When SnMg4SSe4 (R3m, rhombohedral) is calculated with PBEsol, the calculated minimum direct energy gap is 1.339 eV.

When TiSiO4 (F-43m) (+3% biaxial strain in the (001) plane, other dimensions held) is calculated with rigid-ion Morse (force field), the energy relative to the unstrained structure is 24.28 meV per atom and the average in-plane stress (σxx + σyy)/2 (tensile > 0) is 6.107 GPa.

When Ag5W (R32, rhombohedral) is calculated with PBEsol, the formation energy per atom is 0.6 eV atom⁻¹.

When VBa2SbO6 (Fm-3m, cubic) is calculated with PET-OMat-S (machine-learned potential), the atomic volume is 14 A^3/atom.

We ran HSE12s on NaRbI2O6 (Pm, monoclinic) and found that its lowest zone-centre optic mode frequency (negative when imaginary) is -45.05 cm^-1.

We ran r2SCAN+D3(BJ)-ATM on SnHfZn2O6 (R3, rhombohedral) and found that its highest Gamma-point phonon wavenumber of the calculated cell is 664.1 cm^-1 and its mixing energy relative to ZnSnO3 and ZnHfO3 in the R-3 structure is 20.08 meV per atom.

We ran HSE06 on CdZn3Be2S4Te2 (P1, triclinic) and found that its atomic volume is 21 A^3/atom.

When K2GeCl6 (I4/m, tetragonal) (shear strain of +4.5% between the [100] and [001] directions) is calculated with r²SCAN, the ε(0) is 7.

We ran r2SCAN+D3(BJ) on Al3In2P4As (Imm2, orthorhombic) and found that its average ε∞ is 8.377 and its static refractive index n(0) averaged over directions is 2.894.

When MoVC (P31m, trigonal) is calculated with PBEsol, the atomic volume is 11 A^3/atom.

When Sn2Ga2Zn2Sb5As (C2, monoclinic) is calculated with GAM, the calculated bandgap energy is 0.0 eV.

We ran LDA (VWN) on SnZnCa (P63/mmc, hexagonal) and found that its electronic density of states near the Fermi level (within about 0.2 eV) is 0.227 states/eV per atom.

When CrFeIr2 (I-4m2) is calculated with HSE06, the magnetic moment per atom is 1.5 μB per atom.

We ran PET-OMAD-S (machine-learned potential) on PtNb2Ti (Ama2, orthorhombic) and found that its Voigt–Reuss–Hill shear modulus is 80.18 GPa, its E_Hill is 209.6 GPa, its Poisson's ratio (Voigt–Reuss–Hill average) is 0.307, its vL (polycrystal) is 5.149 km/s, its aggregate shear-wave velocity VS is 2.718 km/s and its Debye temperature from elastic constants is 356.1 K.

When Ti2O (P42/mnm) is calculated with PBEsol, the atomic volume is 12 A^3/atom.

We ran HISS+SOC on Zn3CdSe3Te (Pmm2, orthorhombic) (+2.4% [010] uniaxial strain, lateral dimensions fixed) and found that its calculated minimum direct energy gap is 1.868 eV, its energy relative to the unstrained structure is 4.474 meV per atom and its uniaxial normal stress (compression negative) is 2.296 GPa.

We ran r²SCAN on SiGe (P-6m2) and found that its ΔE relative to the ZB phase is 10.01 meV per atom.

When GeSe (gamma, hexagonal layered, P63mc) is measured, the highest zone-centre phonon is 269 cm⁻¹ (Raman spectroscopy). We ran rVV10 on alpha-GeSe (Pnma) (remark: without LO-TO splitting) and found that its highest phonon wavenumber at q = 0 (without LO–TO splitting) is 209 cm^-1.

We ran r²SCAN on rock-salt zinc monoxide (+1.5% [001] uniaxial strain, lateral dimensions fixed) and found that its average nearest-neighbor distance is 2.139 Å, its minimum first-shell coordination distance d_min of Zn is 2.139 Å and its longest Zn bond length in the first coordination shell is 2.171 Å.

We ran PBEsol on ZnFr2F4 (I4/mmm, tetragonal) and found that its lowest zone-centre optic mode frequency (negative when imaginary) is 46.63 cm^-1, its average ε∞ is 2.774, its static refractive index n(0) averaged over directions is 1.665 and its optical anisotropy Δn (ne − no) is -0.010.

When Au3Fe (Pmmn, orthorhombic) is calculated with r²SCAN, the formation energy per atom is 0.1 eV atom⁻¹.

When Sr4S2BrCl3 (Cm, monoclinic) is calculated with optB88-vdW, the directional harmonic mean hole mass ⟨1/mh*⟩⁻¹ is 1.070 mₑ.

We ran rVV10 on Mo3HfSe2Te6 (P3m1, trigonal) and found that its electronic density of states near the Fermi level (within about 0.4 eV) is 0.294 states/eV per atom, its Voigt–Reuss–Hill shear modulus is 19.18 GPa, its E_Hill is 49.31 GPa, its second-order elastic constant C11 is 92.25 GPa, its second-order elastic constant C12 is 37.44 GPa and its second-order elastic constant C13 is 15.35 GPa.

When Tl3TeBr (C2/m) (-1.5% biaxial strain in the (100) plane) is calculated with r²SCAN, the atomic volume is 37 A^3/atom.